Computed values

DFT (PBEsol) gives wurtz-kesterite Ag2ZnSiS4 (+1% uniaxial strain along [001]) an orientationally averaged effective hole mass (harmonic average) of 0.797 m0, a strain energy per atom of 0.341 meV/atom and a uniaxial stress (tension positive) of 0.582 GPa.

vdW-DF3-opt1 gives CuIn3P2Te2 (P-4m2, No. 115) (remark: doubtful: it includes the strain energy of another functional's geometry) an enthalpy of formation of -0.2 eV per atom.

TM gives HfTiSSe3 (Pm, No. 6) (remark: doubtful: it includes the strain energy of another functional's geometry) an enthalpy of formation of -1.3 eV per atom.

PET-OMAD-S (machine-learned potential) predicts that Ag3AuC4N4S4 (P1, No. 1) has an enthalpy of formation of 0.3 eV per atom.

SevenNet-0 (machine-learned potential) predicts that titanium niobium cobalt silicide (TiNbCo2Si4) (P-4m2, No. 115) (remark: without LO-TO splitting) has a top zone-centre optical mode of 391 cm⁻¹.

DFT (r2SCAN) gives Ag2SiSeTe2 (Cmc21, No. 36) (-0.8% biaxial strain in the (100) plane) an atomic volume of 28 Å3/atom.

DFT (PBEsol) gives CaZnCdSO6 (R3) an enthalpy of formation of -1.5 eV per atom.

HSE12s predicts that ScZn2SbO6 (R3, No. 146) (remark: doubtful) has an orientationally averaged effective hole mass (harmonic average) of 3.624 m0.

HISS predicts that calcium cadmium arsenide (CaCdAs) (C2/m, No. 12) has a calculated direct band gap of 1.922 eV and an orientationally averaged effective hole mass (harmonic average) of 0.550 m0.

EAM (force field) predicts that the W-Mo compound WMo7 (Fm-3m, No. 225) has a minimum optical phonon frequency ω_min at the Γ point (imaginary modes negative) of 88.83 cm⁻¹.

DFT (PBEsol) gives MgScAlHfO6 (R3, No. 146) an orientationally averaged effective hole mass (harmonic average) of 1.505 m0, an arithmetic mean of the Voigt and Reuss shear moduli of 90.79 GPa, a VRH Young's modulus of 234.2 GPa, a C11 of 339.8 GPa and a C12 of 149.8 GPa.

HSE06+D3 predicts that SiI3At (Pmn21, No. 31) (at 4 GPa) has a cell parameter a of 7.912 Å, a b lattice parameter of 6.765 Å, a length of lattice vector c of 6.458 Å, a D_calc of 5.946 g/cm³, a mean nearest-neighbour distance of 2.428 Å and a minimum distance from Si to its nearest neighbors of 2.407 Å.

PBEsol+DMFT gives zirconium niobium vanadium germanide (ZrNbV2Ge2) (P4mm, No. 99) a largest local d moment surviving at long times in the paramagnet of 0.180 Bohr magnetons, a maximum short-time (τ = 0) d-shell moment of 1.836 Bohr magnetons and a quasiparticle mass enhancement of 1.178.

r2SCAN+D3(BJ) predicts that Hf2NbS5Te (Cm, No. 8) has a minimum distance from S to its nearest neighbors of 2.481 Å and a maximum distance from S to its first-shell neighbors of 2.544 Å.

PET-OMat-S (machine-learned potential) predicts that fergusonite LuTaO4 (C2/c, No. 15) (+0.5% biaxial strain in the (001) plane) has a strain energy per atom of 0.434 meV/atom and a mean in-plane stress (negative in compression) of 1.184 GPa.

hybrid DFT (HSE06) predicts that KBiSSe (P2/m, No. 10) has a D_calc of 5.147 g/cm³ and a mean nearest-neighbour distance of 2.974 Å.

PET-OMAD-S (machine-learned potential) predicts that strontium silver arsenide (SrAgAs) (P-6m2, No. 187) has an arithmetic mean of the Voigt and Reuss shear moduli of 30.15 GPa, a VRH Young's modulus of 76.11 GPa, a C11 of 125.6 GPa, a C12 of 51.26 GPa, a C13 of 18.71 GPa and a C33 of 77.04 GPa.

DFT (PBEsol) gives Cd3ZnTe2Se2 (Pm, No. 6) (P1 order with 58% unlike pairs) a D_calc of 5.742 g/cm³, a mean nearest-neighbour distance of 2.574 Å, a cell parameter a of 7.536 Å, a b lattice parameter of 8.749 Å, a length of lattice vector c of 7.579 Å and a β (conventional cell) of 109.3 deg.

DFT (PBEsol) gives the V-Mo-Ni-In compound VMoNi12In2 (I4/mmm, No. 139) a density of states N(E) averaged over approximately E_F ± 0.4 eV of 0.764 states/eV per atom.

PBEsol+SOC predicts that the Ag-Co-Ni-Al compound Ag2CoNiAl4 (P4mm, No. 99) (on the lattice of Ru2CoNiAl4) has a density of states N(E) averaged over approximately E_F ± 0.2 eV of 0.329 states/eV per atom, a maximum site-projected spin moment of 0.548 Bohr magnetons and a maximum absolute site-resolved orbital moment m_orb of 0.024 Bohr magnetons.

DFT (LDA) predicts that C14H9I (Pnma, No. 62) has an orientationally averaged effective hole mass (harmonic average) of 3.448 m0.

TASK predicts that B1 ScSe (-1.5% biaxial strain in the (111) plane) has a density of states N(E) averaged over approximately E_F ± 0.2 eV of 0.574 states/eV per atom and a ⟨v_F⟩ of 6.854 10⁵ m/s.

DFT (PBEsol) predicts that L10 CoPt (-2.25% biaxial strain in the (001) plane) has a cell parameter a of 2.595 Å, a length of lattice vector c of 3.750 Å, a D_calc of 16.70 g/cm³, a mean nearest-neighbour distance of 2.595 Å, a minimum distance from Pt to its nearest neighbors of 2.595 Å and a maximum distance from Pt to its first-shell neighbors of 2.624 Å. In the lab, unstrained CoPt (P4/mmm) shows a = 2.691, c = 3.684 Å (diffraction). In the lab, unstrained CoPt (phase not stated) shows a density of 15.74 g/cm³ (annealed, partially ordered).

hybrid DFT (HSE06) gives LiHgPS4 (I-4, No. 82) a calculated direct band gap of 3.574 eV and an orientationally averaged effective hole mass (harmonic average) of 0.977 m0.